Computed values

tetragonal Pt1 Sn1 Sr1 (No. 129); BEEF-vdW; volume 28.1 Å³/atom; vs experimental value: Pt1 Sn1 Sr1 (Pnma): volume 23.97 Å³/atom (diffraction)
tetragonal PbTiO3 (P4mm), -2% uniaxial strain along [100]; GW (G0W0@PBEsol); calculated smallest direct gap 3.736 eV
hcp Rh (No. 194), at 12 GPa; DFT-LDA; density of states within about 0.2 eV of the Fermi level 1.469 states/eV per atom; Drude plasma energy (mean over directions) 8.990 eV; Drude plasma energy (in the basal plane) 8.413 eV; Drude plasma energy (along c) 10.04 eV; resistivity times mean free path, ρλ (mean over directions) 3.520 10⁻¹⁶ Ω m²; resistivity times mean free path, ρλ (in the basal plane) 4.344 10⁻¹⁶ Ω m²; vs experimental value: Rh (Fm-3m): product of resistivity and mean free path 4.5 10⁻¹⁶ Ω m² (film, by Fuchs' model, Fuchs-Sondheimer fit of resistivity against thickness); Rh (Fm-3m) at ambient pressure: plasma energy 5.19 eV (from infrared Drude fit, optical), plasma energy 4.16 eV (from infrared Drude fit, optical)
HfTiSi (P-62m); GGA-PBEsol; elastic constant C33 208.8 GPa; elastic constant C44 116.9 GPa; Poisson's ratio (Hill average) 0.244; longitudinal speed of sound in a polycrystal 5.759 km/s; transverse speed of sound in a polycrystal 3.352 km/s; elastic Debye temperature 432.6 K